Li<sub>3</sub>Sr<sub>4</sub>Ag in No. 229; GGA-PBE; V/N: 35 A^3/atom
beta-gallium(III) selenide; GGA-PBE; formation enthalpy: -0.6 eV/atom; vs observed: Ga2Se3 (phase not stated): formation enthalpy = -406 kJ/mol (298 K, emf cell)
KYCo<sub>2</sub>O<sub>6</sub> in No. 123; r²SCAN; volumetric mass density: 5.43 g/cm3; cohesive energy of the solid: 4.96 eV/atom; Fermi-level density of states: 0.30 per eV per atom
Ca<sub>5</sub>Ti<sub>3</sub>F<sub>16</sub> in No. 166; r²SCAN; formation enthalpy: -3.8 eV/atom
PdSeS in P21, gap: HSE06, wavelength: 2000, thickness: 500; r2SCAN+rVV10 with independent particles and HSE06's gap, at long wavelengths; static refractive index in the independent-particle approximation: 3.33; static birefringence Δn (IPA): 0.908
SrLaFeO<sub>4</sub> in No. 107; r²SCAN; magnetisation μ_0M computed with the r²SCAN functional: 0.00 T
ordered Cs<sub>0.5</sub>Rb<sub>0.5</sub>AgH<sub>2</sub> in No. 82; r²SCAN; V/N: 19 A^3/atom
rubidium orthoborate (Rb<sub>3</sub>BO<sub>3</sub>) in No. 63; GGA-PBE; V/N: 22 A^3/atom
Bi<sub>2</sub>CoFeO<sub>6</sub> in No. 26; r2SCAN+U; net magnetic moment μ: 0.1 μB per atom
CaOsRh<sub>2</sub>B<sub>2</sub> in No. 65; r²SCAN (remark: the magnetic order is undecided); maximum local moment m<sub>max</sub>: 0.14 μ_B; saturation magnetization: 0.00 T; absolute value of the spin polarization at E<sub>F</sub>: 0.0 %; E(lowest non-FM order) − E(FM): -1 meV per magnetic atom
elpasolite Rb2NaYF6 in Fm-3m; PBEsol ΔSCF; ΔE<sub>Stokes</sub>(Ce³⁺): 0.84 eV
lithium carbonate (Li<sub>2</sub>CO<sub>3</sub>) in No. 36; DD-r2SCANH; computed band gap: 10.3 eV; vs observed: Li2CO3 (C2/c): optical gap = 7.5 eV (roughly, between 7.1 and 7.6 eV by the onset's assumed shape, at 295 K, by reflection electron energy loss spectroscopy)
La3Zn8 in Immm; GGA-PBE; V/N: 22 A^3/atom
NaPd<sub>2</sub>P<sub>2</sub> in No. 139; r²SCAN; computed band gap: 0.0 eV
Na3FeO3 in P-1; r²SCAN; net magnetic moment μ: 0.0 μB per atom
cesium lead chloride (CsPbCl<sub>3</sub>) in No. 70; HSE; computed direct gap E<sub>g</sub>^dir: 4.61 eV